DFT results

When orthorhombic Co3Ga2Ge2 (cobalt gallium germanide) (space group Immm) is calculated with r2SCAN+rVV10, the largest atomic magnetic moment is 0.80 μ_B, the μ_0M is 0.19 T, the absolute spin polarisation at the Fermi level is 3 % and the energy of the lowest non-ferromagnetic order relative to the ferromagnetic state is 12 meV per magnetic atom. When triclinic Mn1 Na1 Nd3 O12 Ti3 (space group P1) is calculated with r2SCAN+U (remark: 4f moments left out), the largest atomic magnetic moment is 4.09 μ_B, the μ_0M is 0.00 T and the energy of the lowest non-ferromagnetic order relative to the ferromagnetic state is -5 meV per magnetic atom. When orthorhombic WMn2B4 (tungsten manganese boride) (space group Immm) is calculated with r2SCAN meta-GGA, the largest atomic magnetic moment is 2.16 μ_B, the μ_0M is 0.82 T, the absolute spin polarisation at the Fermi level is 29 % and the energy of the lowest non-ferromagnetic order relative to the ferromagnetic state is 19 meV per magnetic atom. When rhombohedral Ba16 Fe1 Ge15 Si16 (space group R3) is calculated with r2SCAN meta-GGA, the largest atomic magnetic moment is 2.84 μ_B, the μ_0M is 0.00 T and the energy of the lowest non-ferromagnetic order relative to the ferromagnetic state is -9 meV per magnetic atom. When triclinic La8RuV7O32 (lanthanum ruthenium vanadium oxide) (space group P1) is calculated with HSE06 hybrid DFT (remark: the magnetic order is undecided), the largest atomic magnetic moment is 0.46 μ_B and the μ_0M is 0.02 T. When monoclinic Cr1 Sb1 Se4 (space group C2/m) is calculated with r2SCAN+rVV10 (remark: the magnetic order is undecided), the largest atomic magnetic moment is 2.81 μ_B, the μ_0M is 0.00 T, the absolute spin polarisation at the Fermi level is 0.00 % and the energy of the lowest non-ferromagnetic order relative to the ferromagnetic state is -1 meV per magnetic atom. When monoclinic Co1 O32 Y15 (space group Cm) is calculated with r2SCAN meta-GGA (remark: the magnetic order is undecided), the largest atomic magnetic moment is 2.85 μ_B, the μ_0M is 0.08 T and the energy of the lowest non-ferromagnetic order relative to the ferromagnetic state is 0.0 meV per magnetic atom. We ran r2SCAN+U on orthorhombic MnW12Mo11O48 (manganese tungsten molybdenum oxide) (space group Cmmm) (remark: the magnetic order is undecided) and found that its largest atomic magnetic moment is 4.17 μ_B, its μ_0M is 0.54 T, its absolute spin polarisation at the Fermi level is 100 % and its energy of the lowest non-ferromagnetic order relative to the ferromagnetic state is -1 meV per magnetic atom. We ran r2SCAN meta-GGA on orthorhombic FeCo14Ga intermetallic (space group Cmmm) and found that its largest atomic magnetic moment is 2.97 μ_B, its μ_0M is 1.90 T, its absolute spin polarisation at the Fermi level is 68 % and its energy of the lowest non-ferromagnetic order relative to the ferromagnetic state is 73 meV per magnetic atom. We ran r2SCAN+U on Li4FeNbW2O12 (space group P1) and found that its largest atomic magnetic moment is 3.94 μ_B, its μ_0M is 0.00 T and its energy of the lowest non-ferromagnetic order relative to the ferromagnetic state is -12 meV per magnetic atom. When orthorhombic F24 Mn16 O3 Te1 (space group I222) is calculated with r2SCAN+U, the largest atomic magnetic moment is 4.20 μ_B, the μ_0M is 0.00 T and the energy of the lowest non-ferromagnetic order relative to the ferromagnetic state is -25 meV per magnetic atom. We ran r2SCAN meta-GGA on hexagonal Ni7Sn intermetallic (space group P-6m2) and found that its largest atomic magnetic moment is 0.84 μ_B, its μ_0M is 0.46 T, its absolute spin polarisation at the Fermi level is 70 % and its energy of the lowest non-ferromagnetic order relative to the ferromagnetic state is 15 meV per magnetic atom. We ran r2SCAN+U on monoclinic Co2 Li1 O15 P5 (space group Pc) (remark: the magnetic order is undecided) and found that its largest atomic magnetic moment is 2.61 μ_B, its μ_0M is 0.00 T and its energy of the lowest non-ferromagnetic order relative to the ferromagnetic state is -1 meV per magnetic atom. When triclinic LaGd7Ni8O16 (lanthanum gadolinium nickel oxide) (space group P-1) is calculated with HSE06 hybrid DFT (remark: the magnetic order is undecided), the largest atomic magnetic moment is 6.88 μ_B, the μ_0M is 0.16 T and the energy of the lowest non-ferromagnetic order relative to the ferromagnetic state is -5 meV per magnetic atom. When monoclinic Sr4V4O11 (strontium vanadium oxide) (space group Pm) is calculated with HSE06 hybrid DFT, the largest atomic magnetic moment is 1.43 μ_B, the μ_0M is 0.00 T and the energy of the lowest non-ferromagnetic order relative to the ferromagnetic state is -14 meV per magnetic atom. When monoclinic Mn6 Na1 O24 P7 (space group P21/m) is calculated with r2SCAN+U (remark: the magnetic order is undecided), the largest atomic magnetic moment is 4.27 μ_B, the μ_0M is 0.00 T and the energy of the lowest non-ferromagnetic order relative to the ferromagnetic state is -1 meV per magnetic atom. We ran r2SCAN+rVV10 on monoclinic Br2 Cl1 Cr1 (space group C2/m) (remark: the magnetic order is undecided) and found that its largest atomic magnetic moment is 2.75 μ_B, its μ_0M is 0.34 T and its energy of the lowest non-ferromagnetic order relative to the ferromagnetic state is 0.0 meV per magnetic atom. When orthorhombic FeNiSi (iron nickel silicide) (space group Pnma) is calculated with r2SCAN meta-GGA, the largest atomic magnetic moment is 2.32 μ_B, the μ_0M is 0.00 T, the absolute spin polarisation at the Fermi level is 0.00 % and the energy of the lowest non-ferromagnetic order relative to the ferromagnetic state is -17 meV per magnetic atom. We ran r2SCAN meta-GGA on L10 MnGa and found that its largest atomic magnetic moment is 3.45 μ_B, its μ_0M is 0.00 T, its absolute spin polarisation at the Fermi level is 0.00 % and its energy of the lowest non-ferromagnetic order relative to the ferromagnetic state is -77 meV per magnetic atom. In the lab, MnGa (L1_0, P4/mmm) shows a saturation magnetisation of 0.78 T. We ran r2SCAN+U on Mn7Si3O14 (space group P21) and found that its largest atomic magnetic moment is 4.24 μ_B, its μ_0M is 0.00 T and its energy of the lowest non-ferromagnetic order relative to the ferromagnetic state is -14 meV per magnetic atom. We ran r2SCAN+rVV10 on monoclinic As24 Mo1 Sb7 Te48 (space group Cm) (remark: the magnetic order is undecided) and found that its largest atomic magnetic moment is 2.11 μ_B, its μ_0M is 0.01 T and its energy of the lowest non-ferromagnetic order relative to the ferromagnetic state is 0.0 meV per magnetic atom. When hexagonal ZrCo3B2 (zirconium cobalt boride) (space group P6/mmm) is calculated with r2SCAN meta-GGA, the largest atomic magnetic moment is 0.06 μ_B, the μ_0M is 0.03 T and the absolute spin polarisation at the Fermi level is 16 %. We ran r2SCAN+U on Sr2NiWO6 (space group P21/c) and found that its largest atomic magnetic moment is 1.71 μ_B, its μ_0M is 0.00 T and its energy of the lowest non-ferromagnetic order relative to the ferromagnetic state is -13 meV per magnetic atom. In the lab, Sr2NiWO6 (tetragonal B-site ordered double perovskite, I4/m) shows an ordered moment of 1.9 μB (for Ni, 1.5 K, neutron powder diffraction). When VS5 (space group C2/c) is calculated with r2SCAN+rVV10, the largest atomic magnetic moment is 1.04 μ_B, the μ_0M is 0.00 T, the absolute spin polarisation at the Fermi level is 0.00 % and the energy of the lowest non-ferromagnetic order relative to the ferromagnetic state is -13 meV per magnetic atom. When monoclinic NiRuS4 (nickel ruthenium sulfide) (space group P21/c) is calculated with r2SCAN meta-GGA, the largest atomic magnetic moment is 1.25 μ_B, the μ_0M is 0.00 T and the energy of the lowest non-ferromagnetic order relative to the ferromagnetic state is -66 meV per magnetic atom. When ZrFeGe2 (space group Pbam) is calculated with r2SCAN meta-GGA, the largest atomic magnetic moment is 2.56 μ_B, the μ_0M is 0.00 T, the absolute spin polarisation at the Fermi level is 0.00 % and the energy of the lowest non-ferromagnetic order relative to the ferromagnetic state is -30 meV per magnetic atom. We ran r2SCAN meta-GGA on monoclinic La5Ga intermetallic (space group C2/m) (remark: the magnetic order is undecided) and found that its largest atomic magnetic moment is 0.22 μ_B, its μ_0M is 0.02 T, its absolute spin polarisation at the Fermi level is 3 % and its energy of the lowest non-ferromagnetic order relative to the ferromagnetic state is 2 meV per magnetic atom. We ran r2SCAN meta-GGA on tetragonal TaMnIr2 intermetallic (space group P4/mmm) and found that its largest atomic magnetic moment is 3.47 μ_B, its μ_0M is 0.00 T, its absolute spin polarisation at the Fermi level is 0.00 % and its energy of the lowest non-ferromagnetic order relative to the ferromagnetic state is -66 meV per magnetic atom. When rhombohedral Bi15Sc16MoS48 (bismuth scandium molybdenum sulfide) (space group R3) is calculated with r2SCAN meta-GGA (remark: the magnetic order is undecided), the largest atomic magnetic moment is 1.99 μ_B, the μ_0M is 0.02 T and the energy of the lowest non-ferromagnetic order relative to the ferromagnetic state is 0.0 meV per magnetic atom. When rhombohedral TiVO3 (titanium vanadium oxide) (space group R3c) is calculated with HSE06 hybrid DFT, the largest atomic magnetic moment is 2.00 μ_B, the μ_0M is 0.00 T and the energy of the lowest non-ferromagnetic order relative to the ferromagnetic state is -64 meV per magnetic atom. We ran r2SCAN meta-GGA on orthorhombic CuPdO2 (copper palladium oxide) (space group Pmna) and found that its largest atomic magnetic moment is 0.58 μ_B, its μ_0M is 0.00 T and its energy of the lowest non-ferromagnetic order relative to the ferromagnetic state is -50 meV per magnetic atom. When monoclinic lithium nickel oxide (space group C2/m) is calculated with r2SCAN meta-GGA (remark: the magnetic order is undecided), the largest atomic magnetic moment is 0.84 μ_B, the μ_0M is 0.35 T, the absolute spin polarisation at the Fermi level is 100 % and the energy of the lowest non-ferromagnetic order relative to the ferromagnetic state is 1 meV per magnetic atom.